Simulation summary

crystal	space group	case	measured	functional	remark	volume [Å³ per atom]
NaInTiF6	P312	-	-	HSE	-	18.1
Ti2InP	P63/mmc	-	-	r²SCAN	-	18.1
ReOs7	P-6m2	-	-	GGA-PBEsol	-	14.0
GeSi2	I41/amd	+2.4% biaxial strain in the (001) plane	-	Tersoff (force field)	-	21.4
ordered BaSrTiSe3.5S0.5	P1	-	-	HSE	-	30.2
ordered Mg0.25Hg0.75Se0.25Te0.75	Cm	-	-	r2SCAN-L	-	34.1
Ba2ScO3	Immm	-	-	r²SCAN	-	18.5
ordered CdS0.2Se0.2Te0.6	R3m	-0.8% uniaxial strain along [0001]	-	r²SCAN	-	31.8
CuAuMg6Zn4	Imm2	-	-	GGA-PBEsol	-	16.9
ordered GaP0.2As0.8	I-4m2	+0.8% biaxial strain in the (001) plane	-	TM	doubtful: the cell may not be fully relaxed	22.2
La2YSn	P4/mmm	-	-	r²SCAN	-	30.7
antiperovskite Ca3SnO	Pm-3m	+2.25% biaxial strain in the (110) plane	unstrained Ca3SnO (Pm-3m): volume = 22.59 Å³/atom (diffraction)	r2SCAN+D3(BJ)	-	22.8
ordered In0.5Ga0.5As0.75Sb0.25	Amm2	-	-	r2SCAN+SOC	-	27.1
BaAgSeF	P4/nmm	-	-	LDA	-	20.6
CsRb2PF6	R3	-	-	CAM-B3LYP	-	21.9
LaTiAs	P4/nmm	-	-	optB88-vdW	-	23.0
nickel disilicide	Fm-3m	-	volume = 13.17 Å³/atom (diffraction)	GGA-PBEsol	-	13.1
Y3Sc2InN6	Cmmm	-	-	HSE	-	13.2
MgScNO	Pmma	-	-	vdW-DF3-opt2	-	12.4
La3LuO6	P3m1	-	-	HSE	-	15.5
Ni2AuCd	P4/mmm	-1% uniaxial strain along [100]	-	GGA-PBEsol	-	13.9
gamma''-NbNi3	I4/mmm	-	volume = 12.14 Å³/atom (diffraction)	HSE	-	11.9
Mo7Rh	P4/mmm	-	-	r²SCAN	-	15.5
CuPt-ordered Ga2AsSb	R3m	+3% biaxial strain in the (0001) plane	-	LDA	-	26.2
Ge2BiNbO6	R3	-	-	rVV10	-	16.1
Pb2SnSeTe2	Imm2	-	-	GGA-PBEsol	-	30.9
Y4C3	I-43d	-	-	r²SCAN	-	17.5
HfPtNiCu	Pmmm	-	-	LDA	-	13.7
LiScC	F-43m	+2% uniaxial strain along [111]	-	PET-OMat-S (machine-learned potential)	-	12.6
ordered TiSi0.5Ge0.5	Cmmm	-	-	OFR2	-	15.0
CaPtLi2	P4/mmm	-	-	r²SCAN	-	19.4
beta-AuSe	C2/m	+1% uniaxial strain along [001]	unstrained AuSe (C2/m): volume = 23.02 Å³/atom (diffraction)	r2SCAN+D3(BJ)	-	23.5